DFT results

Crystal & Space group & System & Theory & Remark & Result & experiment \\
\hline
NiTi₃Ta₂ & R3̄m & - & r2SCAN meta-GGA & - & ρ 9.658 g/cm3; mean distance to the closest neighbouring atom 2.637 Å; a-axis length 5.333 Å; lattice constant c 11.81 Å; average nearest-neighbor distance at the 6-coordinate Ti site 2.611 Å & - \\
AlHBr & C2/m & on the lattice of InHBr & GGA-PBEsol & without LO-TO splitting & highest phonon wavenumber at q = 0 (without LO–TO splitting) 4148 cm-1 & - \\
Al₂Ga₃PSb₄ & R3m & - & PET-OMAD-S (machine-learned potential) & - & frequency of the lowest Γ-point optical mode (negative values denote imaginary frequencies) 32.87 cm-1 & - \\
A15 Nb₃Ge & - & uniaxially strained by +3% along [001], zero transverse strain & GGA-PBEsol & without LO-TO splitting & highest phonon wavenumber at q = 0 (without LO–TO splitting) 209 cm-1 & - \\
Cd2MgSe2Te & Immm & on the lattice of Pb2MgSe2Te & r2SCAN meta-GGA & - & density of states N(E) averaged over approximately EF ± 0.2 eV 0.077 states/eV per atom & - \\
AuPtRuV & Pmmm & (100)-plane biaxial strain: +3% & r2SCAN meta-GGA & doubtful & maximum first-shell V–neighbour separation r_max 2.883 Å; lattice strain Δd/d0 of the (100) planes -3.383 % & - \\
In₂Ti₆P & P6̄2m & - & PET-OMat-S (machine-learned potential) & - & bulk modulus B0 107 GPa & - \\
Zn₄S₂SeTe & C2/m & - & r2SCAN meta-GGA & - & calculated E_gap 0.00 eV & - \\
ScIn & P4/mmm & - & r2SCAN meta-GGA & - & ρ 5.936 g/cm3; mean distance to the closest neighbouring atom 3.131 Å; a-axis length 3.230 Å; lattice constant c 4.284 Å; average nearest-neighbor distance at the 12-coordinate Sc site 3.164 Å & - \\
PbMg₂O₄ & Fd3̄m & - & v2-sregTM & - & average electron effective mass 0.16 m0 & - \\
SnCGeSi₅ & Pmm2 & +4.5% shear deformation between [001] and [010] & GGA-PBEsol & - & frequency of the lowest Γ-point optical mode (negative values denote imaginary frequencies) 65.74 cm-1 & - \\
LuRbTe₂ & R3̄m & - & GGA-PBEsol & - & ΔEf -1.31 eV/atom & - \\
Al₄CuCoTi₄ & Amm2 & - & SevenNet-l3i5 (machine-learned potential) & - & G_VRH 39.29 GPa; polycrystalline Young's modulus (Hill) 106.6 GPa; highest Gamma-point phonon wavenumber of the calculated cell 342.5 cm-1; ΔE_mix vs. I4mm Ti₂CoAl₂ and I4mm Ti₂CuAl₂ 10.47 meV/atom; Poisson's ratio (Voigt–Reuss–Hill average) 0.357; vL (polycrystal) 6.094 km/s & - \\
Ir₂VTiO₈ & Immm & - & DFT-LDA & doubtful: it includes the strain energy of another functional's geometry & ΔEf -2.18 eV/atom & - \\
Al₅CuLa & P4/mmm & - & r²SCAN+SOC & - & density of states N(E) averaged over approximately EF ± 0.2 eV 0.335 states/eV per atom & - \\
Nb₃B₄ & Immm & +4.5% shear deformation between [010] and [001] & GGA-PBEsol & - & density of states N(E) averaged over approximately EF ± 0.2 eV 0.297 states/eV per atom; energy relative to the unstrained structure 15.79 meV/atom; shear stress τ 10.89 GPa & - \\
CsMg2Cl5 & C2 & - & HSE06 hybrid DFT & - & average electron effective mass 0.45 m0 & - \\
AuNiRhTa & I4̄m2 & - & r²SCAN+rVV10 & - & ΔEf -0.33 eV/atom & - \\
VPd2Pt & P4/mmm & - & HSE06 hybrid DFT & - & density of states N(E) averaged over approximately EF ± 0.2 eV 0.419 states/eV per atom; spin polarisation near the Fermi level 29.81 %; G_VRH 87.64 GPa; polycrystalline Young's modulus (Hill) 226.2 GPa; single-crystal elastic constant C11 248.2 GPa; single-crystal elastic constant C12 150.2 GPa & - \\
Mo₄ZrNb & F4̄3m & - & r2SCAN meta-GGA & without LO-TO splitting & highest phonon wavenumber at q = 0 (without LO–TO splitting) 343 cm-1 & - \\
GaIn₃P₂Sb₂ & C2 & (100)-plane biaxial strain: +1% & GGA-PBEsol & - & cell volume per atom 28.3 Å3/atom & - \\
AlBNP & Pmm2 & -1% biaxial strain in the (010) plane & r2SCAN meta-GGA & without LO-TO splitting & highest phonon wavenumber at q = 0 (without LO–TO splitting) 809 cm-1 & - \\
Cs₃BS₂O & Pm & - & r2SCAN meta-GGA & - & mean O NN distance 1.327 Å; mean S NN distance 1.889 Å & - \\
Ga₃InP₂Sb₂ & P3m1 & (0001)-plane biaxial strain: +3% & r2SCAN meta-GGA & without LO-TO splitting & highest phonon wavenumber at q = 0 (without LO–TO splitting) 339 cm-1 & - \\
Cs₃H₂F & Immm & (001)-plane biaxial strain: +1.5% & GGA-PBEsol & without LO-TO splitting & highest phonon wavenumber at q = 0 (without LO–TO splitting) 608 cm-1 & - \\
GaPOS₃ & P1 & under uniaxial strain of +1.2% in the [001] direction & evGW@r²SCAN & - & calculated E_gap 5.45 eV & - \\
Si & Ia3̄ & (110)-plane biaxial strain: +1% & GGA-PBEsol & metallic, and in good metals electrons carry most of the heat; the lattice part leaves out scattering by electrons, so may be too high & frequency of the lowest Γ-point optical mode (negative values denote imaginary frequencies) 150.8 cm-1; average κL at 300 K 16.25 W/m·K; directionally averaged lattice thermal conductivity at 300 K without isotope scattering 16.56 W/m·K & unstrained Si (Ia-3): thermal conductivity = 20 W/(m K) (polycrystal, 300 K, measured total) \\
HgSnSe₂ & Pmmn & - & rVV10 & - & density of states N(E) averaged over approximately EF ± 0.2 eV 0.085 states/eV per atom & - \\
BiAuBa₂ & Fm3̄m & - & GGA-PBEsol & - & cell volume per atom 34.3 Å3/atom & - \\
AlCrSe₃ & Cmc2₁ & - & rVV10 & - & average electron effective mass 0.76 m0 & - \\
Ag4HfTe3S & Cm & - & HSE06 hybrid DFT & - & calculated minimum direct energy gap 2.396 eV & - \\
Al₂ZnZr & P4/mmm & - & optB88-vdW & doubtful & average Fermi velocity 8.038 10⁵ m/s & - \\